First-principles data

Within rev-vdW-DF2, SnGeSeTe (Pmn21) (-1% uniaxial strain along [001]) is found to have an a-axis lattice constant of 4.221 Å, a b lattice parameter of 11.85 Å, a cell length c of 4.426 Å, a crystal density of 5.968 g/cc, an average nearest-neighbor distance of 2.762 Å and a smallest first-neighbour distance of tin of 2.758 Å.
Within PBEsol, CdSnO3 (C2/m) (-1.6% (100) biaxial strain) is found to have an a-axis lattice constant of 12.15 Å, a b lattice parameter of 3.205 Å, a cell length c of 7.221 Å, a crystal density of 6.888 g/cc, an average nearest-neighbor distance of 2.055 Å and a smallest first-neighbour distance of oxygen of 1.986 Å. Experiment gives unstrained CdSnO3 (perovskite type, Pnma) a density of 7.615 g/cm³ (X-ray cell volume).
InGaAlP3 (P3m1) (+2.25% biaxial strain in the (11-20) plane) was studied in PBEsol, where its a-axis lattice constant equals 4.008 Å, its cell length c equals 19.85 Å, its crystal density equals 3.728 g/cc, its average nearest-neighbor distance equals 2.413 Å, its smallest first-neighbour distance of gallium equals 2.381 Å and its longest Ga–neighbour distance in the first coordination sphere equals 2.447 Å.
TiTa (P3m1) was studied in PBEsol, where its a-axis lattice constant equals 2.886 Å, its cell length c equals 14.48 Å, its crystal density equals 10.91 g/cc, its average nearest-neighbor distance equals 2.870 Å and its shortest distance between titanium and a neighbouring atom equals 2.836 Å.
Within PBE, ordered Sn0.5Si0.5O2 (Pmmm) is found to have an a-axis lattice constant of 2.972 Å, a b lattice parameter of 6.431 Å, a cell length c of 6.551 Å, a crystal density of 5.591 g/cc and an average nearest-neighbor distance of 1.895 Å.
Within PBE+D3(BJ), Mo2SSe2Te (P3m1) (6 GPa) is found to have an a-axis lattice constant of 3.234 Å, a cell length c of 12.24 Å, a crystal density of 7.629 g/cc, an average nearest-neighbor distance of 2.499 Å, a smallest first-neighbour distance of tellurium of 2.677 Å and a longest Te–neighbour distance in the first coordination sphere of 2.677 Å.
Within PBE+D3(BJ), ordered Se1.5S5.5As (P-1) (+1.6% [001] uniaxial strain) is found to have an a-axis lattice constant of 7.753 Å, a b lattice parameter of 9.534 Å, a cell length c of 11.25 Å, a crystal density of 3.382 g/cc, an average nearest-neighbor distance of 2.194 Å and a smallest first-neighbour distance of arsenic of 2.140 Å.
Au2ZnSnSe4 (I-42m) was studied in r²SCAN, where its a-axis lattice constant equals 5.835 Å, its cell length c equals 12.23 Å, its crystal density equals 7.129 g/cc and its average nearest-neighbor distance equals 2.528 Å.
Pt3Zn3Sn2 (Pmm2) (-0.8% [100] uniaxial strain) was studied in PBEsol, where its a-axis lattice constant equals 4.033 Å, its b lattice parameter equals 5.727 Å, its cell length c equals 5.868 Å, its crystal density equals 12.48 g/cc, its average nearest-neighbor distance equals 2.640 Å and its smallest first-neighbour distance of tin equals 2.781 Å.
Within PBEsol, ordered Hf0.5Ti0.5O2 (Pmmn) (4 GPa) is found to have an a-axis lattice constant of 3.434 Å, a b lattice parameter of 3.466 Å, a cell length c of 10.12 Å, a crystal density of 8.008 g/cc, an average nearest-neighbor distance of 1.973 Å and a smallest first-neighbour distance of oxygen of 1.936 Å. In experiments on Hf0.5Ti0.5O2 (Pbcn) at ambient pressure, the density is 7.21 g/cm³.
ScAl4BN6 (P3m1) (3 GPa) was studied in PBEsol, where its a-axis lattice constant equals 3.077 Å, its cell length c equals 14.92 Å, its crystal density equals 3.363 g/cc, its average nearest-neighbor distance equals 1.816 Å, its smallest first-neighbour distance of boron equals 1.474 Å and its longest B–neighbour distance in the first coordination sphere equals 1.474 Å.
MnGa4 (Im-3m) was studied in PBE, where its a-axis lattice constant equals 5.611 Å, its crystal density equals 6.276 g/cc, its average nearest-neighbor distance equals 2.430 Å, its smallest first-neighbour distance of gallium equals 2.430 Å and its longest Ga–neighbour distance in the first coordination sphere equals 2.430 Å. Experiment gives MnGa4 (Im-3m) a = 5.596 Å (cubic PtHg4 type, 300 K, powder X-ray diffraction).
Within r²SCAN, Sr2RuO2S2 (Imm2) (-1% biaxial strain in the (001) plane) is found to have an a-axis lattice constant of 3.810 Å, a b lattice parameter of 4.544 Å, a cell length c of 14.60 Å, a crystal density of 4.894 g/cc, an average nearest-neighbor distance of 2.307 Å and a smallest first-neighbour distance of sulfur of 2.342 Å.
Ag5NiSn2 (Pm) (+3.6% biaxial strain in the (100) plane) was studied in PBEsol, where its a-axis lattice constant equals 5.622 Å, its b lattice parameter equals 4.808 Å, its cell length c equals 10.51 Å, its crystal density equals 9.773 g/cc, its average nearest-neighbor distance equals 2.763 Å and its smallest first-neighbour distance of nickel equals 2.651 Å.
V3Pd10Tl9 (C2/m) was studied in PBE, where its a-axis lattice constant equals 15.99 Å, its b lattice parameter equals 9.222 Å, its cell length c equals 5.734 Å and its lattice parameter β (conventional cell) equals 90.30 deg.
VNbO4 (Cmmm) (+3% uniaxial strain along [010]) was studied in PBE, where its a-axis lattice constant equals 6.632 Å, its b lattice parameter equals 6.932 Å, its cell length c equals 2.972 Å, its crystal density equals 5.051 g/cc, its average nearest-neighbor distance equals 1.998 Å and its smallest first-neighbour distance of vanadium equals 1.978 Å.
Within PBEsol, CoNi3Si8 (C2/m) (+1% [010] uniaxial strain) is found to have an a-axis lattice constant of 12.55 Å, a b lattice parameter of 3.831 Å, a cell length c of 6.522 Å, a crystal density of 4.952 g/cc, an average nearest-neighbor distance of 2.302 Å and a smallest first-neighbour distance of nickel of 2.302 Å.
Within PBE, NbFe6Ge6 (P6/mmm) (no spin) is found to have an a-axis lattice constant of 5.030 Å, a cell length c of 7.787 Å, a crystal density of 8.408 g/cc and an average nearest-neighbor distance of 2.458 Å. Measurements on NbFe6Ge6 (P6/mmm) find a = 5.032, c = 8.047 Å (powder X-ray diffraction).
AgCu2Sb (F-43m) (4 GPa) was studied in r²SCAN, where its a-axis lattice constant equals 6.350 Å, its crystal density equals 9.255 g/cc, its average nearest-neighbor distance equals 2.750 Å, its smallest first-neighbour distance of silver equals 2.750 Å, its longest Ag–neighbour distance in the first coordination sphere equals 2.750 Å and its volume strain εV equals -3.611 %.
WVS2Te2 (P3m1) was studied in PBE+D3(BJ), where its a-axis lattice constant equals 3.326 Å, its cell length c equals 12.59 Å, its crystal density equals 7.625 g/cc, its average nearest-neighbor distance equals 2.489 Å, its smallest first-neighbour distance of vanadium equals 2.340 Å and its longest V–neighbour distance in the first coordination sphere equals 2.340 Å.
Within PBEsol, B2 YCu (3 GPa) is found to have an a-axis lattice constant of 3.384 Å, a crystal density of 6.532 g/cc, an average nearest-neighbor distance of 2.931 Å, a smallest first-neighbour distance of copper of 2.931 Å, a longest Cu–neighbour distance in the first coordination sphere of 2.931 Å and a volume strain εV of -3.507 %. Measurements on YCu (CsCl type, Pm-3m) at ambient pressure find a = 3.477 Å.
SmMn16Co12 (I-43m) was studied in PBE, where its a-axis lattice constant equals 8.746 Å.
Within PBEsol, KTiHf2O6 (Amm2) is found to have an a-axis lattice constant of 8.120 Å, a b lattice parameter of 5.610 Å, a cell length c of 5.930 Å, a crystal density of 6.639 g/cc and an average nearest-neighbor distance of 2.055 Å.
Within r²SCAN, LaAgSb2 (P4/nmm) is found to have an a-axis lattice constant of 4.405 Å, a cell length c of 11.06 Å, a crystal density of 7.587 g/cc, an average nearest-neighbor distance of 3.039 Å, a smallest first-neighbour distance of antimony of 2.878 Å and a longest Sb–neighbour distance in the first coordination sphere of 3.433 Å. Experiment gives it a = 4.391, c = 10.848 Å (tetragonal ZrCuSi2-type, powder XRD).
Within PBE, Sr6SiGeO2 (Imm2) is found to have an a-axis lattice constant of 7.160 Å, a b lattice parameter of 10.17 Å, a cell length c of 7.200 Å, a crystal density of 4.170 g/cc and an average nearest-neighbor distance of 2.687 Å.
Ga2Al3P2As3 (R3m) (+3% [1-100] uniaxial strain) was studied in PBEsol, where its a-axis lattice constant equals 4.032 Å, its cell length c equals 48.10 Å, its crystal density equals 3.805 g/cc, its average nearest-neighbor distance equals 2.410 Å, its smallest first-neighbour distance of arsenic equals 2.440 Å and its longest As–neighbour distance in the first coordination sphere equals 2.465 Å.
Sr3MnGe2O9 (C2/c) was studied in PBE+U, where its a-axis lattice constant equals 12.94 Å, its b lattice parameter equals 7.363 Å, its cell length c equals 11.25 Å and its lattice parameter β (conventional cell) equals 112.0 deg.
Y2TaNbO8 (C2) was studied in r²SCAN, where its a-axis lattice constant equals 7.030 Å, its b lattice parameter equals 10.98 Å, its cell length c equals 5.076 Å, its crystal density equals 6.523 g/cc, its average nearest-neighbor distance equals 1.959 Å and its lattice parameter β (conventional cell) equals 131.1 deg.
Within PBEsol, InN (+3% (0001) biaxial strain) is found to have an a-axis lattice constant of 3.645 Å, a cell length c of 5.574 Å, a crystal density of 6.671 g/cc, an average nearest-neighbor distance of 2.179 Å, a smallest first-neighbour distance of nitrogen of 2.179 Å and a longest N–neighbour distance in the first coordination sphere of 2.190 Å. As measured, InN (hexagonal, P63mc) has a = 3.548 Å (unstrained). As measured, unstrained InN (wurtzite, P63mc) has a density of 6810 kg/m³ (300 K).
Within PBEsol, GeSc2Se2Te2 (I-4m2) (+0.75% (001) biaxial strain) is found to have an a-axis lattice constant of 5.640 Å, a cell length c of 11.42 Å, a crystal density of 5.264 g/cc, an average nearest-neighbor distance of 2.779 Å, a smallest first-neighbour distance of scandium of 2.726 Å and a longest Sc–neighbour distance in the first coordination sphere of 2.823 Å.
Within PBE+U, inverse spinel CuCo2O4 (Imma) is found to have an a-axis lattice constant of 5.791 Å, a b lattice parameter of 5.834 Å and a cell length c of 8.287 Å.
Within r²SCAN, Ba3ZrTi2O9 (Pmm2) (-1% [001] uniaxial strain) is found to have an a-axis lattice constant of 4.085 Å, a b lattice parameter of 12.13 Å, a cell length c of 4.117 Å, a crystal density of 6.047 g/cc, an average nearest-neighbor distance of 2.126 Å and a smallest first-neighbour distance of oxygen of 1.837 Å.